Q: What does PBE give for ordered Ta<sub>0.5</sub>Nb<sub>0.5</sub>As<sub>0.5</sub>P<sub>0.5</sub> [Imm2, no. 44]?
A: The unit cell dimension a is 3.390 Å, the lattice parameter b is 3.417 Å, the unit-cell edge length c is 11.61 Å, the ρ is 9.380 g cm⁻³, the average nearest-neighbour interatomic distance is 2.564 Å and the smallest interatomic separation is 2.534 Å.

Task: estimate the r²SCAN result for LuPdIn [P-62m, no. 189].
Answer: DOS within ~0.4 eV of E<sub>F</sub> 0.529 states/eV per atom

Q: What does HSE06@PBE give for In2GeSiO7 [Cm]?
A: The theoretical width of the largest electronic gap close to E<sub>F</sub> is 4.241 eV and the theoretical E<sub>LUMO</sub> − E<sub>HOMO</sub> is 4.241 eV.

Task: estimate the PBE+D3(BJ) result for a 2D slab of ordered GaTe<sub>0.5</sub>Se<sub>0.5</sub> [R3m, no. 160] (2 monolayers).
Answer: energy of cleavage 0.3 J/m²

When bulk FeP2 (C18, Pnnm) is measured, the band gap is 0.4 eV.
Task: estimate the PW91 result for marcasite-type FeP<sub>2</sub>(010) (11.3 Å thin film) (remark: doubtful).
Answer: theoretical band gap 0.2 eV

Q: What does PBE give for ordered Hf<sub>0.75</sub>Ti<sub>0.25</sub>O<sub>2</sub> [I-42m, no. 121] (remark: doubtful: it includes the strain energy of another functional's geometry)?
A: The enthalpy of mixing ΔH<sub>mix</sub> from the P42/nmc end members HfO<sub>2</sub> and TiO<sub>2</sub> is -31.84 meV atom⁻¹.

Q: What does HSE06 give for PbSi3O8 [C2]?
A: The theoretical E<sub>LUMO</sub> − E<sub>HOMO</sub> is 3.686 eV.

Task: estimate the HSEsol result for ordered Cd<sub>0.5</sub>Hg<sub>0.5</sub>Se<sub>0.5</sub>Te<sub>0.5</sub>(11-20) [R3m, no. 160] (6.7 Å thin film).
Answer: conduction band minimum below the vacuum level 3.9 eV

Task: estimate the r2SCAN0 result for CsTlO [P-1, no. 2].
Answer: theoretical band gap 3.2 eV

Task: estimate the PBEsol result for Mg2Ge2C2SeS [Fmm2].
Answer: enthalpy of mixing ΔH<sub>mix</sub> from the Pmm2 end members MgGeCS and MgGeCSe 2.754 meV atom⁻¹

Task: estimate the MACE-MPA-0 (machine-learned potential) result for the (110) surface of Ti2AgZn [P4/mmm] (4.0 Å film).
Answer: surface formation energy 1.4 J/m²

Task: estimate the PBE result for W substituting for Ti in TiCoPt2Al2 [Amm2] (1 in 6).
Answer: DOS within ~0.4 eV of E<sub>F</sub> 0.699 states/eV per atom, spin polarization P close to the Fermi level 2.35 %, net spin magnetization integrated over the cell 2.515 μB and maximum atom-resolved spin moment 0.464 μB

Q: What does PBEsol give for zinc on the indium site (site 2 of 2) in In<sub>2</sub>Ga<sub>3</sub>AlN<sub>6</sub> [P3m1, no. 156] (substitution level 1/8) (remark: doubtful)?
A: The net spin magnetization integrated over the cell is 0.204 μB and the maximum atom-resolved spin moment is 0.024 μB.

Task: estimate the PBEsol result for the (11-20) surface of AgAl [P-6m2] (7.3 Å film).
Answer: work function φ 4.2 eV

Task: estimate the PBEsol result for CaLaCd<sub>2</sub> [Fm-3m, no. 225].
Answer: unit cell dimension a 7.635 Å, ρ 6.027 g cm⁻³, average nearest-neighbour interatomic distance 3.306 Å and smallest interatomic separation 3.306 Å

Task: estimate the PBEsol result for TaTiSi<sub>2</sub>(010) [Cmmm, no. 65] (11.4 Å thin film).
Answer: DOS within ~0.2 eV of E<sub>F</sub> 0.617 states/eV per atom

Q: What does PBE give for rocksalt YBi(001) [Fm-3m, no. 225] (12.7 Å thin film)?
A: The surface formation energy is 0.5 J/m².

Task: estimate the HSEsol result for Sb substituting for Mg in MgCdTe2 [P3m1] (1 in 9) (remark: doubtful).
Answer: net spin magnetization integrated over the cell 1 μB

Task: estimate the PBEsol result for NiHgAl<sub>4</sub>(11-20) [R-3m, no. 166] (4.1 Å thin film).
Answer: DOS within ~0.2 eV of E<sub>F</sub> 0.528 states/eV per atom

Q: What does PBE give for Zr<sub>3</sub>CN<sub>2</sub> [P-3m1, no. 164]?
A: The formation energy from the elements is -1.5 eV per atom.

Q: What does PBEsol give for sulfur on the carbon site in Si<sub>4</sub>CGe<sub>3</sub> [Amm2, no. 38] (substitution level 1/4)?
A: The ΔE<sub>sub</sub> is -2.9 eV.

When GaP (F-43m) is measured, the ionisation energy is 5.83 eV (photothreshold).
Task: estimate the HSE06@PBE result for the (11-20) surface of wurtzite GaP [P63mc] (5.8 Å film).
Answer: ionization energy 6.1 eV

Q: What does rVV10 give for neutral antisite molybdenum on the selenium sublattice (next to 2 Mo and 1 W) in ordered W<sub>0.5</sub>Mo<sub>0.5</sub>Se<sub>2</sub> [Pmma, no. 51] (24-atom supercell)?
A: The theoretical E<sub>LUMO</sub> − E<sub>HOMO</sub> is 0.000 eV.

Task: estimate the revPBE+D3(BJ) result for ilmenite-type MgSnO<sub>3</sub>(0001) (9.4 Å thin film).
Answer: conduction band minimum below the vacuum level 3.2 eV

Task: estimate the rSCAN result for a 2D slab of ordered MoSe<sub>0.5</sub>S<sub>1.5</sub> (remark: doubtful: it includes the strain energy of another functional's geometry).
Answer: formation energy from the elements -0.9 eV per atom

Q: What does PET-OMat-S (machine-learned potential) give for ordered AlSb<sub>0.5</sub>As<sub>0.5</sub> [P-4m2, no. 115]?
A: The C<sub>44</sub> is 41.97 GPa.

Task: estimate the PBE result for Ni2GaSb [Pmn21] (remark: doubtful: it includes the strain energy of another functional's geometry).
Answer: formation energy from the elements -0.2 eV per atom

Task: estimate the LDA result for PdAs<sub>2</sub>(001) [C2/c, no. 15] (5.3 Å thin film).
Answer: surface formation energy 1.3 J/m²

Task: estimate the PBE+D3(BJ) result for a slab model of the (110) surface of CuCl (roughly 9 angstroms thick).
Answer: ionization energy 5.2 eV

Measurements on BaTiO3 (Pm-3m) find a volume of 13.61 Å³/atom (diffraction).
Task: estimate the PBEsol+U result for cubic perovskite BaTiO<sub>3</sub>.
Answer: cell volume per atom 13 Å3/atom

Task: estimate the MACE-MPA-0 (machine-learned potential) result for a neutral Li interstitial in SiO2 [P1] (24-atom cell, Si-rich).
Answer: ΔE<sub>f</sub> -1.0 eV

Task: estimate the LDA result for Ti<sub>3</sub>VO<sub>8</sub> [C222, no. 21].
Answer: cell volume per atom 11 Å3/atom